| Compound | Space group | System | Theory | Result | experiment |
|---|---|---|---|---|---|
| rubidium gadolinium selenide (RbGdSe2) | R-3m | - | r2SCAN meta-GGA | crystallographic density Dx 5.30 g/cc; formation energy ΔEcp relative to the most competing phases -190 meV per atom; E_coh 4.46 eV/atom | - |
| lithium barium fluoride (LiBaF3) | Pm-3m | compare: mixture | DFT-LDA | LDA-calculated energy gap 6.67 eV | optical gap 10.08 eV (single crystal, VUV absorption edge) |
| Na7Fe3O10 | C2/m | - | r²SCAN+U | mean atomic volume 11 Å^3/atom | - |
| magnesium tin fluoride (MgSn2F6) | Pa-3 | - | r2SCAN meta-GGA | crystallographic density Dx 3.86 g/cc; formation energy ΔEcp relative to the most competing phases 31 meV per atom; E_coh 4.35 eV/atom | - |
| NaCaSb | F-43m | - | r²SCAN+rVV10 | theoretical energy gap 1.9 eV | - |
| Pt5Ga3 intermetallic | Cmmm | - | GGA-PBE | modulus of elasticity in shear 45.3 GPa; Young's modulus of elasticity 126 GPa | - |
| Li9Rh4Cd2In5 intermetallic | R3m | - | r²SCAN+rVV10 | mean atomic volume 16 Å^3/atom | - |
| copper iron sulfide (Cu2Fe5S8) | P-4m2 | - | r2SCAN meta-GGA | crystallographic density Dx 3.60 g/cc; E_coh 4.12 eV/atom | - |
| AlAsO3 | R-3 | orbitals: Al As O | r2SCAN meta-GGA | proportion of oxygen p states at the bottom of the conduction band of a free-standing single layer 14 % | - |
| rhombohedral FGdO | - | - | HSE06 hybrid DFT | mean atomic volume 14 Å^3/atom | - |
| lithium iron oxide (LiFe3O4) | P1 | start: HSE06 | spin-polarised G0W0 from HSE06 | HSE06+G0W0 offset of the lowest empty d level above the conduction band minimum 0.00 eV | - |
| Be2CoBO3F3 | Cm | - | r²SCAN+U+rVV10 | mean atomic volume 9 Å^3/atom | - |
| As | I-43d | - | GGA-PBE | ΔHf 0.4 eV/atom | As (yellow): formation enthalpy 14.6 kJ/mol (relative to gray arsenic) |
| La9Co2N9 | I4/mmm | - | r2SCAN meta-GGA | crystallographic density Dx 6.87 g/cc; E_coh 5.73 eV/atom; DOS at EF 0.30 per eV per atom | - |
| cubic perovskite CsF3Yb | - | - | r²SCAN+rVV10 | crystallographic density Dx 6.35 g/cc; formation energy ΔEcp relative to the most competing phases -4 meV per atom; E_coh 4.77 eV/atom | - |
| cesium tungsten oxide (Cs2WO4) | Pnma | - | HSE06 hybrid DFT | theoretical energy gap 6.2 eV | - |
| Hf2Zr3N5 | R3m | - | r2SCAN meta-GGA | magnetization M 0.0 μB/atom | - |
| lithium indium sulfide (LiInS2) | Cm | - | r2SCAN meta-GGA | ΔHf -1.1 eV/atom | - |
| Cs2NaAcCl6 | Fm-3m | - | HSE06 hybrid DFT | theoretical energy gap 6.3 eV | - |
| lithium vanadium fluoride (LiV2F7) | P-1 | - | HISS | theoretical HISS band gap 5.51 eV; theoretical HISS minimum direct gap minus fundamental gap 0.09 eV | - |
| Cl5O2S2 | R3 | - | r²SCAN+D4 | strongest IR peak position 1129 1/cm; IIR of the most intense line 881 km/mol per formula unit; total integrated infrared absorption intensity per unit volume 18.97 km/mol per Å³; highest Γ-point phonon frequency without LO–TO splitting 1129 1/cm | - |
| Cr2O7P2 | C2/m | compare: mixture | PBEsol against the same mixture | ΔE vs. competing-phase mixture (PBEsol) 125 meV per atom | - |
| Al3BC3 | P63/mmc | - | HSE06 hybrid DFT | theoretical direct gap Eg^dir 3.23 eV | - |
| potassium barium bromide (KBaBr3) | R-3 | - | r²SCAN+rVV10 | magnetization M 0.0 μB/atom | - |